Experiment gives W2B (I4/mcm) a volume of 12.26 Å³/atom (diffraction). When W2B (space group P42/mnm) is calculated with r2SCAN, the V/N is 13.3 Å^3/atom.

Experiment gives MoO3 (Pnma) a density of 4.7 g/cm³ (given as relative density). Experiment gives MoO3 (rhombic, Pnma) a cohesive energy of 5.5367 eV per atom (0 K). When rhombohedral molybdenum trioxide (space group R3, #146) is calculated with r2SCAN, the ρ_calc is 4.43 g/cm³, the formation energy ΔE_cp relative to the most competing phases is 6 meV atom⁻¹ and the cohesive energy (E_coh) is 5.60 eV per atom.